In experiments on Ge2SSe (alloy, Pnma), the ionisation energy is 5.6 eV (XPS). optB86b-vdW predicts that a sheet of Ge2SSe (Pmc21) (3 layers) (remark: doubtful) has an ionization potential of 4.68 eV.
r²SCAN+D3(BJ) predicts that the (100) surface of NaScZn4N4 (P2/m) (11.5 Å film) has an ionization potential of 3.71 eV.